HgBr2 (Cmc21): theory against experiment

Density
- calculated, r2SCAN+D3(BJ): 6.189 g/cm³
- calculated, r2SCAN+rVV10: 6.33 g/cm³
- calculated, r2SCAN+D4: 6.08 g/cm³
- calculated, rev-vdW-DF2: 6.18 g/cm³
- calculated, optB86b-vdW: 6.26 g/cm³
- calculated, HSE06+D3: 6.37 g/cm³
- measured: 6.053 g/cm³ (orthorhombic, specific gravity)

Formation energy
- calculated, r2SCAN+rVV10: -0.542 eV/atom
- calculated, HSE06+D3: -0.542 eV/atom
- calculated, r2SCAN+D4: -0.555 eV/atom
- calculated, rev-vdW-DF2: -0.43 eV/atom
- calculated, optB86b-vdW: -0.427 eV/atom
- measured: -40.7 kcal/mol, or -0.588 eV/atom (formation enthalpy, 298 K)
- measured: -170.7 kJ/mol, or -0.5897 eV/atom (formation enthalpy, 298 K)
- measured: -40.5 kcal/mol, or -0.585 eV/atom (formation enthalpy, 298 K)
- measured: -169.45 kJ/mol, or -0.58541 eV/atom (formation enthalpy, 298 K)

Band gap
- calculated, r2SCAN: 2.71 eV
- calculated, LDA: 2.01 eV
- calculated, rev-vdW-DF2: 2.04 eV
- calculated, HSE06+D3: 3.41 eV
- calculated, HSE06: 3.31 eV
- calculated, r2SCAN+D4: 2.75 eV
- calculated, optB86b-vdW: 2.00 eV
- calculated, GW (G₀W₀@PBE): 3.65 eV
- calculated, r2SCAN+rVV10: 2.57 eV
- calculated, HSE06@PBE: 3.31 eV
- calculated, rVV10: 1.63 eV
- calculated, r2SCAN+D3(BJ): 2.63 eV
- calculated, HISS: 3.91 eV
- calculated, HSE06+D3(BJ): 3.42 eV
- measured: 3.5 eV (end member of Hg(Br,I)2 series)
- measured: 3.6 eV

Cohesive energy
- calculated, r2SCAN+rVV10: 1.78 eV/atom
- measured: 109.1 kcal/mol, or 1.577 eV per atom (298 K)

Volume
- calculated, rev-vdW-DF2: 32.62 Å³/atom
- calculated, r2SCAN+rVV10: 31.51 Å³/atom
- calculated, PET-MAD-S 1.6+D3(BJ) (machine-learned potential): 31.99 Å³/atom
- calculated, PET-OMat-S+D3(BJ) (machine-learned potential): 32.51 Å³/atom
- calculated, r2SCAN+D3(BJ): 32.23 Å³/atom
- calculated, rVV10: 31.85 Å³/atom
- calculated, r2SCAN+D4: 32.81 Å³/atom
- calculated, optB86b-vdW: 31.88 Å³/atom
- calculated, HSE06+D3: 31.33 Å³/atom
- calculated, SevenNet-l3i5+D3(BJ) (machine-learned potential): 31.76 Å³/atom
- measured: 32.73 Å³/atom (diffraction)